Calculations on HfS4V [P-6m2] (+1.6% biaxial strain parallel to (0001)) with PBE+D3(BJ) yield a cell volume per atom of 19.4 Å³ per atom.

Calculations on Ag5Ti3 [P4/mmm] (same cell size and shape as Ti3Pd5) with DFT (PBE) yield a total magnetic moment per atom of 0.19 μ_B/atom.

Calculations on LuCr3Fe4O12 [C2/m] with PBE+U yield an enthalpy of formation of -2.02 eV atom⁻¹.

Calculations on O6PbSrZr2 [Pmm2] with DFT (PBEsol) yield a first-shell O bond distance (max.) of 2.233 Å.

Calculations on orthorhombic GeSe (+1% biaxial strain parallel to (100)) with rVV10 yield a calculated VBM–CBM gap of 0.90 eV. In experiments on unstrained GeSe (orthorhombic, Pnma), the band gap is 1.16 eV.

With r2SCAN meta-GGA, we obtain for Ba2MnO6Ti [Fm-3m] (remark: not the ground state; doubtful) a m_e* of 0.41 mₑ.

Calculations on V2WMoTe8 [P3m1] (+0.5% biaxial strain in the (0001) plane) with DFT (PBE) yield a total magnetic moment per atom of 0.15 μ_B/atom.

With DFT (PBE), we obtain for ordered Ga0.5Al0.5P [P3m1] (at 0.5 GPa) a hole effective mass (harmonic mean over directions) of 0.317 mₑ.

With DFT (PBE), we obtain for Al5InSb6 [Cm] an average Sb-site bond length (4 nearest neighbors) of 2.727 Å.

Calculations on NiRuSi4 [P4/mmm] with PET-OMat-S (machine-learned potential) yield a VRH shear modulus G of 45.31 GPa, a VRH Young's modulus of 123.7 GPa, a C11 of 218.1 GPa, a C12 of 100.7 GPa, a C13 of 131.7 GPa and a C33 of 207.1 GPa.

With PET-MAD-S 1.6 (machine-learned potential), we obtain for Al2InN6Y3 [P3m1] a C44 of 42.91 GPa, a ν (Hill average) of 0.346, a speed of sound (longitudinal, polycrystalline) of 6.447 km s⁻¹, a v_t (polycrystal) of 3.127 km s⁻¹ and a Debye temperature derived from elastic moduli of 423.6 K.

Calculations on Ta [Im-3m] with DFT (PBE) yield a bulk modulus B of 195 GPa. Measurements on it find a bulk modulus of 196 GPa (298 K).

With optB88-vdW, we obtain for a sheet of PtTe2 (+2% biaxial strain in its plane) (remark: without LO-TO splitting) a highest phonon wavenumber at q = 0 (without LO–TO splitting) of 169 cm⁻¹.

Calculations on In2CS [P3m1] (+2% biaxial strain in the (0001) plane) with r²SCAN+D3(BJ) yield a calculated VBM–CBM gap of 0.00 eV.

Calculations on ordered Zn0.5Cd0.5Al2Se4 [C2] with r2SCAN meta-GGA yield a cell volume per atom of 25.1 Å³ per atom.

With PET-MAD-S 1.6 (machine-learned potential), we obtain for Cs2IPRb2 [R-3m] a VRH shear modulus G of 3.07 GPa, a VRH Young's modulus of 8.18 GPa, a C11 of 13.38 GPa, a C12 of 7.73 GPa, a C13 of 5.72 GPa and a C33 of 9.80 GPa.

Calculations on O9Sr3Ti2Zr [P4/mmm] (at 4 GPa) with PET-MAD-S 1.6 (machine-learned potential) yield a cell volume per atom of 12.5 Å³ per atom.

With DFT (PBEsol), we obtain for ordered CdS0.5Se0.5 [P4/mmm] ((001)-plane biaxial strain: +2%, cell clamped out of plane) (remark: doubtful) a DOS within ~0.2 eV of E_F of 0.121 states/eV per atom.

Calculations on Ga3Pd7 [C2/m] (-3% biaxial strain parallel to (001)) with r²SCAN+D3(BJ)-ATM (remark: doubtful: the average over energy may be far from the value at the Fermi level itself, and can even change the other way) yield a DOS within ~0.2 eV of E_F of 0.257 states/eV per atom.

With PET-MAD-S 1.6 (machine-learned potential), we obtain for InLiY2Zn8 [Pmmm] a cell volume per atom of 18.0 Å³ per atom.

With HSE06@PBE, we obtain for GeSi2N4 [Pm] (-2% biaxial strain in the (100) plane) a calculated minimum direct band gap of 5.487 eV.

With r²SCAN+D3(BJ)-ATM, we obtain for Cs2SnI6 [Fm-3m] (-1% biaxial strain in the (110) plane) a strain energy per atom of 0.725 meV/atom and an average in-plane stress (tensile positive) of -0.264 GPa.

With PBE+U, we obtain for NiO6Sb2V [P2_1/c] a max. atomic spin moment m_s of 1.790 Bohr magnetons.

Calculations on BiInN8Sc6 [C2/m] with SevenNet-0 (machine-learned potential) yield a cell volume per atom of 12.2 Å³ per atom.

With SCAN, we obtain for AuCoSe4 [P2_1/c] (+2% biaxial strain parallel to (001)) a DOS within ~0.4 eV of E_F of 0.476 states/eV per atom.

Calculations on A-Gd2O3 (-3% [1-100] uniaxial strain) with HSE06+D3(BJ) yield a max. atomic spin moment m_s of 6.839 Bohr magnetons.

Calculations on wurtzite ClLi with r²SCAN+D3(BJ) yield a cell volume per atom of 19.9 Å³ per atom. In experiments on ClLi (Fm-3m), the volume is 17.00 Å³/atom (diffraction).

Calculations on ordered Mo0.5W0.5STe [P-6m2] with DFT-LDA yield a calculated minimum direct band gap of 0.437 eV.

With HSE06 hybrid DFT, we obtain for ordered Cd0.5Hg0.5Se [P-4m2] a calculated VBM–CBM gap of 0.76 eV.

With WC, we obtain for Pd3Cu [Cmmm] (on the lattice of Ni3Cu) (remark: doubtful) a mean Fermi speed of 4.601 10⁵ m/s.

With DFT (PBEsol), we obtain for α-FeLiO4P (+0.5% biaxial strain parallel to (001)) a cell volume per atom of 10.3 Å³ per atom. In the lab, unstrained FeLiO4P (Pnma) shows a volume of 10.41 Å³/atom (diffraction).

Calculations on ordered Sc0.25In0.5Al0.25N [C2] with r²SCAN+D3(BJ)-ATM yield a hole effective mass (harmonic mean over directions) of 0.716 mₑ and an energy relative to the Pmmm ordering of -25.51 meV/atom.